How well do first-principles methods describe CaB2C2 (I4/mcm)?

Lattice constant c
- calculated, DFT (r2SCAN): 7.392 Å
- calculated, hybrid DFT (HSE06): 7.422 Å
- calculated, DFT (PBE): 7.44 Å
- lab: 7.415 Å (X-ray powder diffraction)

Lattice constant a
- calculated, hybrid DFT (HSE06): 5.336 Å
- calculated, DFT (PBE): 5.365 Å
- calculated, DFT (r2SCAN): 5.346 Å
- lab: 5.373 Å (X-ray powder diffraction)